DFT results

We ran HSE06+SOC on Ag$_2$GeTe$_2$Se (space group Cmc2$_1$) and found that its intrinsic Seebeck coefficient at 300 K with DOS scattering is -843 uV/K, its intrinsic Seebeck coefficient at 600 K with DOS scattering is -398 uV/K and its intrinsic Seebeck coefficient at 900 K with DOS scattering is -266 uV/K.
When aluminum selenide (space group Cc) is calculated with DFT (r2SCAN), the maximum phonon frequency is 447 1/cm, the zone-center wavenumber ν$_{LO}$ of the highest longitudinal mode is 440 1/cm, the average phonon frequency is 210 1/cm, the Debye temp. (from avg. phonon frequency) is 403 K, the width of the widest forbidden frequency range between phonon bands is 75 1/cm and the ZPVE is 39.0 meV per atom.
When Mg2NiO3 (space group P-3m1) is calculated with r²SCAN+U, the u$_{rms}$,∥c(Mg, 298 K) is 0.064 angstrom, the root mean square atomic displacement (Mg, ⊥ c, 298 K) is 0.063 angstrom, the u$_{rms}$,∥c(Ni, 298 K) is 0.058 angstrom, the root mean square atomic displacement (Ni, ⊥ c, 298 K) is 0.059 angstrom, the u$_{rms}$,∥c(O, 298 K) is 0.064 angstrom and the root mean square atomic displacement (O, ⊥ c, 298 K) is 0.064 angstrom.
We ran PBEsol+SOC on Sc$_2$HfAl$_9$ (space group P4/mmm) and found that its room-temperature resistivity is 9.6 μΩ cm.
We ran DFT (r2SCAN) on SrNi$_2$Sb$_2$ (space group I4/mmm) (remark: has imaginary modes) and found that its lowest phonon frequency ω$_{min}$ (imaginary shown as negative) is -52 1/cm and its maximum phonon frequency is 212 1/cm.
When valence-band holes in h-boron nitride is calculated with r²SCAN+SOC, the Seebeck coefficient (1e+18 cm⁻³ doping, 300 K) is 710 uV/K, the Seebeck coefficient (1e+19 cm⁻³ doping, 300 K) is 512 uV/K, the Seebeck coefficient (1e+20 cm⁻³ doping, 300 K) is 314 uV/K and the Seebeck coefficient (1e+21 cm⁻³ doping, 300 K) is 118 uV/K.
When layered alpha-lithium aluminum oxide is calculated with DFT (r2SCAN), the phonon free energy at 50 K is 85 meV per atom, the phonon free energy at 100 K is 85 meV per atom, the phonon free energy at 200 K is 82 meV per atom, the phonon free energy at 298 K is 73 meV per atom, the phonon free energy at 600 K is 14 meV per atom and the phonon free energy at 1000 K is -118 meV per atom.
When Zr$_3$TaC$_4$ (space group Cmmm) is calculated with DFT (r2SCAN), the 1D u$_{rms}$(Zr) at 298 K is 0.049 angstrom, the 1D u$_{rms}$(Ta) at 298 K is 0.053 angstrom and the 1D u$_{rms}$(C) at 298 K is 0.059 angstrom.
When Fe2SiO4 (space group Pnma) is calculated with r²SCAN+U (remark: without LO-TO splitting), the highest Γ-point phonon frequency is 947 1/cm. Measurements on it find a highest zone-centre phonon of 947 cm⁻¹ (293 K, polarized Raman spectroscopy).
When SnNbMoO6 (space group P42nm) is calculated with r²SCAN+U, the 1D u$_{rms}$(Sn) at 0 K is 0.030 angstrom, the 1D u$_{rms}$(Nb) at 0 K is 0.032 angstrom, the 1D u$_{rms}$(Mo) at 0 K is 0.031 angstrom and the 1D u$_{rms}$(O) at 0 K is 0.054 angstrom.
We ran r²SCAN+SOC on electrons in Cs2NaInF6 (space group Fm-3m) and found that its Seebeck coefficient (1e+18 cm⁻³ doping, 900 K) is -566 uV/K, its Seebeck coefficient (1e+19 cm⁻³ doping, 900 K) is -368 uV/K and its Seebeck coefficient (1e+20 cm⁻³ doping, 900 K) is -182 uV/K.
When In$_2$AlAs$_3$ (space group I-4m2) is calculated with r²SCAN+SOC (remark: The undoped crystal's own electrons and holes change the coefficient by 10 μV/K or more up to 10¹⁸ per cm³ at 900 K, and the second set's often at heavier doping and lower temperature too. Those values hang on the gap, and on giving electrons and holes the same relaxation time. r2SCAN usually makes a gap too narrow. HSE06 gives these bands a gap of 1.03 eV), the undoped conductivity σ divided by scattering time τ at 600 K is 0.0017 ×10¹⁸ per Ω m s and the undoped conductivity σ divided by scattering time τ at 900 K is 0.038 ×10¹⁸ per Ω m s.
When double perovskite Sr2MgUO6 is calculated with DFT (r2SCAN), the high-frequency dielectric constant ε$_∞$ is 3.85, the ε$_{ion}$ is 10.2, the index of refraction is 1.96, the birefringence Δn is 0.019, the below-gap reflectance is 0.105 and the high-frequency polarizability α$_∞$ is 16.0 Å³ per formula unit.
When chalcopyrite zinc silicon phosphide (space group I-42d) is calculated with r²SCAN+SOC, the Seebeck coefficient S of the undoped material at 900 K is -152 uV/K.
We ran r²SCAN+rVV10 on Ag$_2$HgGeTe$_4$ (space group I-4) (T = 300 K) and found that its phonon thermal conductivity is 0.40 W m⁻¹ K⁻¹, its isotopically pure lattice thermal conductivity is 0.40 W m⁻¹ K⁻¹, its lattice thermal conductivity κ$_L$ for 100 nm grains is 0.35 W m⁻¹ K⁻¹, its phonon thermal diffusivity is 0.31 mm²/s, its ρc_v is 1.27 MJ/(m³ K) and its heat-capacity-weighted anharmonic phonon linewidth as a percentage of frequency is 7.4.
We ran HSE06+SOC on conduction-band electrons in BaSrTa$_2$O$_7$ (space group Immm) and found that its max. power factor/τ (T = 300 K) is 6.2 ×10¹⁰ W/(m K² s), its max. power factor/τ (T = 600 K) is 18 ×10¹⁰ W/(m K² s) and its max. power factor/τ (T = 900 K) is 29 ×10¹⁰ W/(m K² s).
We ran r²SCAN+SOC on holes in CaCl2-type CaBr2 (space group Pnnm) and found that its Seebeck coefficient (1e+18 cm⁻³ doping, 300 K) is 508 uV/K, its Seebeck coefficient (1e+19 cm⁻³ doping, 300 K) is 314 uV/K, its Seebeck coefficient (1e+20 cm⁻³ doping, 300 K) is 146 uV/K and its Seebeck coefficient (1e+21 cm⁻³ doping, 300 K) is 90 uV/K.
When MgAs$_2$ (space group I4$_1$22) is calculated with DFT (r2SCAN), the n (E ⊥ c) is 3.012 and the n (E ∥ c) is 3.140.
When Be2SnGeAs4 (space group I-4) is calculated with DFT (r2SCAN), the largest thickness-shear coupling k² is 0.2 %, the maximum e$_{31}$,f is 0.12 C/m² and the maximum harvesting FOM (e$_{31}$,f)²/(ε_0ε_r) is 0.1 GPa.
When ordered Ba$_{0.5}$Sr$_{0.5}$ZnOSe (space group P3m1) is calculated with DFT (r2SCAN), the maximum polar LO phonon wavenumber is 600 1/cm.
We ran DFT (r2SCAN) on CaNi$_2$Si$_2$ (space group I4/mmm) and found that its ħω_p is 5.5 eV, its ⟨v_F²⟩^(1/2) is 0.57 ×10⁶ m/s, its DOS at E$_F$ summed over both spin channels is 0.54 per eV per atom, its dimensionless electron–phonon coupling (EPC) strength λ is 0.34, its transport EPC parameter is 0.37 and its phonon energy at 50% of the integrated transport EPC strength λ$_{tr}$ is 18 meV.
When conduction-band electrons in Sr$_2$ZnAs$_2$ (space group Cmc2$_1$) is calculated with HSE06+SOC, the Seebeck coefficient (1e+18 cm⁻³ doping, 600 K) is -365 uV/K, the Seebeck coefficient (1e+19 cm⁻³ doping, 600 K) is -191 uV/K and the Seebeck coefficient (1e+20 cm⁻³ doping, 600 K) is -104 uV/K.
When gallium arsenate (space group C222$_1$) is calculated with DFT (r2SCAN) (remark: without LO-TO splitting), the highest Γ-point phonon frequency is 955 1/cm.
When holes in Zn4OS3 (space group P-43m) is calculated with HSE06+SOC, the Seebeck coefficient (1e+18 cm⁻³ doping, 900 K) is 786 uV/K, the Seebeck coefficient (1e+19 cm⁻³ doping, 900 K) is 588 uV/K, the Seebeck coefficient (1e+20 cm⁻³ doping, 900 K) is 391 uV/K and the Seebeck coefficient (1e+21 cm⁻³ doping, 900 K) is 207 uV/K.